formula	space group	case	lab value	functional	remark	result
GeSnO4	Cmmm, No. 65	In at the Ge position, 1 in 4	-	PET-OMat-S (machine-learned potential)	-	energy of substitution 1.91 eV
Al3InN2P2	R3m	-	-	SevenNet-l3i5 (machine-learned potential)	-	elastic tensor component C44 27.54 GPa; highest Γ-point phonon frequency of the simulation cell 620.7 1/cm; alloy formation enthalpy from the R3m parent compounds Al2NP and In2NP 24.69 meV/atom
Ti2S2Se	P-3m1, No. 164	2D form, 2 layers	-	PBEsol	-	E_vac − E_F 4.70 eV
ZrTiSi4	Amm2, No. 38	neutral Zr self-interstitial, 30-atom cell, from the pure elements	-	optB88-vdW	doubtful: it includes the strain energy of another functional's geometry	E_f 6.03 eV
3R-MoS2	R3m, No. 160	2D form, 1 layer	MoS2 (2H monolayer, P63/mmc): ionisation energy = 6.02 eV (monolayer, UPS)	LDA	-	ionization energy 6.03 eV
MoAl2	Cmmm	(010) surface, 12.1 Å film	-	PW91	doubtful: it includes the strain energy of another functional's geometry	surface energy per unit area 1.84 J/m^2
stishovite (SiO2)	P42/mnm	(001) surface, 8.0 Å film	SiO2 (phase not stated): mean surface energy = 0.287 J/m²	MACE-MPA-0 (machine-learned potential)	-	surface energy per unit area 2.55 J/m^2
V2CSi	R-3m, No. 166	(11-20) facet, 5.7 Å film	-	PBEsol	-	density of states within about 0.2 eV of the Fermi energy 0.836 states/eV per atom
Cd3Hg3Se5Te	P3m1	neutral Se vacancy (site 5 of 5), 36-atom cell, from the pure elements	-	SevenNet-0+D3(BJ) (machine-learned potential)	-	E_f 1.41 eV
GeSi3	P3m1, No. 156	neutral missing Ge atom (site 3 of 4), 48-atom cell	-	r²SCAN	-	theoretical occupied-unoccupied gap 0.000 eV
PbSnS2	-	sheet	-	HSE06@PBE	-	electron affinity χ 3.14 eV
W2MoS3Se3	-	2D form	-	r²SCAN	doubtful	ionization energy 5.55 eV